First-principles data

Calculations on potassium yttrium polyphosphate (KYP₄O₁₂) [C2/c] with DFT-HSE06 yield a calculated smallest direct gap of 7.62 eV.
Calculations on RbBiSiS4 [P21/c] with DFT-HSE06 yield a calculated smallest direct gap of 2.95 eV.
With DFT-HSE06, we obtain for nickel(II) selenate (NiSeO₄) [Cmcm] a calculated smallest direct gap of 4.77 eV and a calculated E_g^SOC of 4.35 eV.
Calculations on S5 Te1 Y4 [C2/m] with DFT-HSE06 yield a calculated smallest direct gap of 1.11 eV.
Calculations on Ag2 Hg1 Se2 Si1 Te2 [C2] with r2SCANh yield a calculated smallest direct gap of 0.94 eV, a calculated E_g^SOC of 0.79 eV, a ρ of 6.29 g/cm³ and an energy above the lowest-energy combination of other phases of 60 meV atom⁻¹.
Calculations on GeSe2 [I-42d] with DFT-HSE06 yield a calculated smallest direct gap of 2.76 eV. In experiments on GeSe2 (P21/c), the band gap is 2.74 eV (at an unstated temperature).
Calculations on Cu2 Ge1 Se2 Te2 Zn1 [C2] with DFT-HSE06 yield a calculated smallest direct gap of 0.73 eV and a calculated E_g^SOC of 0.57 eV.
With DFT-r2SCAN, we obtain for Hf1 O4 Sn1 [Cmmm] a calculated smallest direct gap of 3.05 eV.
Calculations on Gd2 O6 W1 [P2₁2₁2₁] with r2SCAN+U yield a calculated smallest direct gap of 3.93 eV and a calculated E_g^SOC of 3.83 eV.
Calculations on Cl8 Fe2 Zn1 [C2/m] with r2SCAN+U+rVV10 yield a calculated smallest direct gap of 1.80 eV.
With r2SCAN+U, we obtain for Ba1 Mn2 O11 Ru4 [Cc] a calculated smallest direct gap of 0.55 eV.
With HSE06+D3, we obtain for BS [R3m] a calculated smallest direct gap of 4.16 eV, a ρ of 2.71 g/cm³ and an energy above the lowest-energy combination of other phases of 7 meV atom⁻¹.